Calculated properties

Compound; Symmetry; Case; experiment; Theory; Volume per atom [Å3/atom]
CdTa3B8; P6/mmm; -; -; DFT-PBEsol; 9.8
Ga2Al2N3Sb; P3m1; under an applied pressure of 5 GPa; -; DFT-HSE06; 13.9
In2PSb; Cm; -; -; DFT-PBEsol; 29.7
CsCl-type LiPd; Pm-3m; -; volume 13.19 Å³/atom (diffraction); DFT (LDA); 12.2
RbKNaP; P63mc; -; -; DFT-r2SCAN; 32.2
Nd3InN; Pm-3m; -; volume 24.70 Å³/atom (diffraction); DFT-PBEsol; 23.3
B2PAs; P-4m2; -; -; DFT-PBEsol; 12.5
MgZnGeS4; I-4; -; -; DFT-HSE06; 22.0
CrB2; R-3m; -; CrB2 (P6/mmm): volume 7.82 Å³/atom (diffraction); DFT-HSE06; 7.6
Al3AsSb2; P3m1; ε_biax = -2.4% in the (0001) plane; -; PET-MAD-S 1.6 (machine-learned potential); 26.3
LuCoC2; Amm2; -; -; HSE12; 11.3
TaNi; P4/nmm; -; -; HSE12s; 14.2
Si7C; P-4m2; -2.4% biaxial strain in the (110) plane; -; Tersoff (force field); 16.7
VRhZn; P4/nmm; ε_biax = -2% in the (001) plane; -; DFT-r2SCAN; 13.2
Sn2Ge3S2Se3; R3m; -1.5% strain applied along the [0001] axis; -; HSEsol; 22.7
YZn2Ge; P4/mmm; ε_biax = +2.4% in the (001) plane; -; DFT (LDA); 17.9